Calculations on Hf$_2$MnFeIr$_2$Al$_2$ (P$\bar{4}$m2) with r2SCAN+rVV10 yield a D(E) averaged from about 0.2 eV below to about 0.2 eV above E$_F$ of 0.431 states/eV per atom, a spin polarization near the Fermi level of 26.80 % and a largest atomic spin magnetic moment of 3.852 μB. With PET-OMat-S (machine-learned potential), we obtain for intermetallic HfZrZn$_2$Ga$_4$ (I4/mmm) ((110)-plane biaxial strain: -0.5%) an average volume per atom of 16.7 Å^3/atom. With LDA, we obtain for CaFeAs2O6 (R3) (remark: doubtful: it includes the strain energy of another functional's geometry) an E$_{form}$ of -1.71 eV/atom. Calculations on Cd$_2$Be$_2$SSe$_3$ (P3m1) with r2SCAN0 yield a computed minimum direct band gap of 3.145 eV. Calculations on strontium copper sulfide (SrCuS$_2$) (P4/mmm) with r2SCAN yield an average volume per atom of 21.9 Å^3/atom. With r2SCAN+rVV10, we obtain for mercury(II) cyanamide (HgCN$_2$) (P2$_1$/c) (at 2 GPa) a unit cell dimension a of 5.437 angstrom, a unit-cell parameter b of 6.998 angstrom, a unit-cell edge length c of 6.464 angstrom, a ρ of 6.929 g/cm3, a nearest-neighbor distance averaged over all atoms of 1.442 angstrom and a min. Hg–1NN distance of 2.109 angstrom. In the lab, HgCN2 (P21/c) shows a = 5.552 Å (diffraction by Liu et al., on the paper's own axes). With optPBE-vdW, we obtain for intermetallic WCrNi (Imma) ((010)-plane biaxial strain: +2%, cell clamped out of plane) a D(E) averaged from about 0.2 eV below to about 0.2 eV above E$_F$ of 1.243 states/eV per atom, an energy difference ΔE with respect to the unstrained lattice of 17.75 meV/atom and a direction-averaged in-plane stress σ$_{ip}$ (positive for tension) of 10.68 GPa. Calculations on manganese diboride (MnB$_2$) (P6/mmm) with PBEsol (remark: not the ground state) yield a magnetic moment per atom of 0.58 μ_B/atom. Experimentally, it has a saturation moment per atom of 0.0833 μB (AlB2 type, bulk magnetic measurements). Calculations on Cu2InAlSe4 (Aem2) with r2SCANh yield a computed band-gap energy of 0.60 eV. Calculations on nickel beryllium zinc sulfide (NiBeZn$_2$S$_4$) (I$\bar{4}$2m) with PBEsol yield a D(E) averaged from about 0.2 eV below to about 0.2 eV above E$_F$ of 0.443 states/eV per atom, a spin polarization near the Fermi level of -69.43 % and a largest atomic spin magnetic moment of 1.135 μB. Calculations on vanadium digermanide (VGe$_2$) (P6$_2$22) with AM05 (remark: doubtful: it includes the strain energy of another functional's geometry) yield an E$_{form}$ of -0.29 eV/atom. With PBEsol, we obtain for HfTiSi2O8 (I-4m2) an E$_{form}$ of -3.10 eV/atom. With MACE-MPA-0 (machine-learned potential), we obtain for Sc5Pt4Mg (P4/mmm) an E$_{form}$ of -1.01 eV/atom. Calculations on BaFeRhO6 (P312) (at 3 GPa) with PBEsol (remark: doubtful) yield a D(E) averaged from about 0.2 eV below to about 0.2 eV above E$_F$ of 0.241 states/eV per atom, a spin polarization near the Fermi level of 42.01 % and a largest atomic spin magnetic moment of 1.740 μB. With r2SCAN, we obtain for intermetallic ScVIr$_6$ (P4/mmm) (+2.25% [100]/[001] shear strain) a D(E) averaged from about 0.2 eV below to about 0.2 eV above E$_F$ of 0.727 states/eV per atom, an energy difference ΔE with respect to the unstrained lattice of 5.376 meV/atom and a shear stress component of 5.260 GPa. Calculations on Li$_2$SnGeS$_4$ (Cm) ((100)-plane biaxial strain: -1%) with r2SCAN yield an energy difference ΔE with respect to the unstrained lattice of 1.273 meV/atom and a direction-averaged in-plane stress σ$_{ip}$ (positive for tension) of -0.869 GPa. Calculations on cadmium magnesium titanium selenide (CdMgTiSe$_4$) (I$\bar{4}$) with MACE-MPA-0 (machine-learned potential) yield a Voigt–Reuss–Hill shear modulus of 12.28 GPa, a VRH-averaged elastic modulus E of 30.63 GPa, a C$_{11}$ of 35.61 GPa, a C$_{12}$ of 14.15 GPa, a C$_{13}$ of 12.75 GPa and a C$_{33}$ of 31.24 GPa. With HSE06, we obtain for Ca5Ga4Sn (P4/mmm) an average volume per atom of 25.6 Å^3/atom. Calculations on L10 CoPt (P4/mmm) (+3.38% [100]/[001] shear strain) with r2SCAN yield a D(E) averaged from about 0.2 eV below to about 0.2 eV above E$_F$ of 0.760 states/eV per atom, a ⟨v$_F$⟩ of 4.486 10⁵ m/s, a spin polarization near the Fermi level of -60.86 %, a largest atomic spin magnetic moment of 2.173 μB, an energy difference ΔE with respect to the unstrained lattice of 6.127 meV/atom and a shear stress component of 4.218 GPa. In experiments on CoPt (P4/mmm), the ordered moment is 1.7 μB (for Co, on a powder). With r2SCAN, we obtain for CrPd5Te (P4/mmm) (at 16 GPa) an average volume per atom of 15.5 Å^3/atom. Calculations on PbMoF6 (P312) (+3% uniaxial strain along [0001]) with HSE06 yield a largest atomic spin magnetic moment of 1.731 μB, an energy difference ΔE with respect to the unstrained lattice of 1.676 meV/atom and a uniaxial stress (+ tensile, − compressive) of 1.050 GPa. With AM05, we obtain for Co3Zn4 (R-3m) (on the lattice of Ir3Zn4) (remark: doubtful: a control may not isolate what it is meant to, or may not be quite as described) a D(E) averaged from about 0.2 eV below to about 0.2 eV above E$_F$ of 1.513 states/eV per atom, a spin polarization near the Fermi level of -65.67 % and a largest atomic spin magnetic moment of 1.333 μB. With LDA, we obtain for HgInTeI (P3m1) ((0001)-plane biaxial strain: +1.6%) an electron effective mass m* of 0.15 m0. With PBEsol, we obtain for W3Mo3Ni2 (P4mm) a D(E) averaged from about 0.2 eV below to about 0.2 eV above E$_F$ of 0.806 states/eV per atom, a Voigt–Reuss–Hill shear modulus of 87.58 GPa, a VRH-averaged elastic modulus E of 237.8 GPa, a C$_{11}$ of 326.4 GPa, a C$_{12}$ of 261.1 GPa and a C$_{13}$ of 251.1 GPa. Calculations on half-Heusler ScNiSb with r2SCAN yield a Poisson's ratio (Hill) of 0.232, a longitudinal sound speed in the polycrystalline material of 5.623 km/s, a speed of sound (shear waves, polycrystal) of 3.323 km/s and a θ$_D$ from elastic constants of 412.3 K. With SCAN, we obtain for CdZnSSe (P6$_3$mc) a computed minimum direct band gap of 1.601 eV. Measurements on Cd0.5Zn0.5S0.5Se0.5 (wurtzite, P63mc) find a band gap of 2.43 eV (film, 300 K, optical transmission). With rMS-RPBEl, we obtain for intermetallic FePt$_6$Hg (P4/mmm) (same cell size and shape as FePt$_6$Zn) a magnetic moment per atom of 0.52 μ_B/atom. With HSE06, we obtain for intermetallic NbAg$_5$ (P4/mmm) a D(E) averaged from about 0.2 eV below to about 0.2 eV above E$_F$ of 0.496 states/eV per atom. Calculations on intermetallic Mo$_5$Ag$_3$ (Cmm2) with optB86b-vdW (remark: doubtful: it includes the strain energy of another functional's geometry) yield an E$_{form}$ of 0.27 eV/atom. Calculations on intermetallic Ti$_7$CoCu$_8$ (Pmm2) with MACE-MPA-0 (machine-learned potential) yield an E$_{form}$ of -0.12 eV/atom. Calculations on alpha-nitrogen (Pa$\bar{3}$) (input structure: Pa-3) with PET-MAD-S 1.6+D3(BJ) (machine-learned potential) yield a relative energy vs. the R$\bar{3}$c polymorph of 0.70 meV/atom. With r2SCAN+rVV10, we obtain for BP (P63/mmc) (+1.5% biaxial strain in the (0001) plane, other dimensions held) a nearest-neighbor distance averaged over all atoms of 1.875 angstrom, a min. P–1NN distance of 1.875 angstrom and a longest P bond length in the first coordination shell of 1.875 angstrom.